Simulation summary

PbGeSi2O8 (C2/m, No. 12) by SevenNet-0 (machine-learned potential) => Voigt–Reuss–Hill shear modulus 99.24 GPa, VRH Young's modulus 260.0 GPa, ν (Hill average) 0.310, polycrystalline P-wave velocity 7.473 km s⁻¹, polycrystalline transverse sound velocity 3.920 km s⁻¹, Θ_D (elastic) 607.1 K
CaIn2Si2 (P4mm), +0.5% uniaxial strain along [001] by PBE+D3(BJ) => electronic DOS in a window of about ±0.2 eV centered on the Fermi energy 0.168 states/eV per atom, ΔE vs. the undeformed cell 0.119 meV atom⁻¹, tension-positive uniaxial stress 0.267 GPa
OsO3 (Pm-3m) by PET-OMAD-S (machine-learned potential) => polycrystalline P-wave velocity 7.265 km s⁻¹, polycrystalline transverse sound velocity 4.140 km s⁻¹, Θ_D (elastic) 583.4 K
GeSi5C6 (P31m, No. 157), under biaxial strain of +1% in the (10-10) plane, other dimensions fixed by DFT-PBE => hole effective mass (harmonic mean over directions) 0.630 m₀, ΔE vs. the undeformed cell 3.096 meV atom⁻¹, ⟨σ_∥⟩ (tension positive) 5.269 GPa
cubic perovskite sodium antimonate by BLYP => electronic DOS in a window of about ±0.2 eV centered on the Fermi energy 0.166 states/eV per atom
Ag3Cu2NiPb2 (Amm2, No. 38) by DFT-PBEsol => volume 17.1 Å3/atom
In4Se3S (P3m1, No. 156) by LAK => calculated band gap 1.28 eV
Sr2Ga3Al5 (P2, No. 3), -3.6% uniaxial deformation along [001], cell otherwise fixed by PET-MAD-S 1.6 (machine-learned potential) => ΔE vs. the undeformed cell 10.35 meV atom⁻¹, tension-positive uniaxial stress -4.491 GPa
iron(II) selenide (P63mc, No. 186) by r2SCAN+rVV10 (remark: doubtful: it includes the strain energy of another functional's geometry) => energy relative to the P4/nmm phase 233.6 meV atom⁻¹
CoNi3SiPb3 (Pm, No. 6) by MACE-MPA-0 (machine-learned potential) (remark: doubtful: it relaxed to a cell whose proportions differ from the given one's by over 8%) => wavenumber of the lowest-lying optical phonon at the Brillouin zone centre (negative if imaginary) 43.99 cm⁻¹
CSi2O6 (C222, No. 21) by DFT (LDA) => wavenumber of the lowest-lying optical phonon at the Brillouin zone centre (negative if imaginary) -160.1 cm⁻¹
PtSb (P63/mmc), on the lattice of NiSb by DFT-PBE => calculated band gap 0.00 eV; vs experiment: unstrained PtSb (B8_1, P63/mmc): band gap 0 eV (a metal, no gap)
β-cobalt, non-spin-polarized by DFT-PBEsol => volume 9.9 Å3/atom; vs experiment: Co (Fm-3m): volume 11.13 Å³/atom (diffraction)
cubic perovskite barium bismuthate, Pm-3m starting model by MACE-MPA-0 (machine-learned potential) => volume 17.3 Å3/atom; vs experiment: BaBiO3 (C2/m): volume 16.51 Å³/atom (diffraction)
B6P (R-3m) by revPBE => calculated E_g (direct) 2.520 eV
calcium thioaluminate (Fd-3m, No. 227) by DFT-PBEsol => volume 20.7 Å3/atom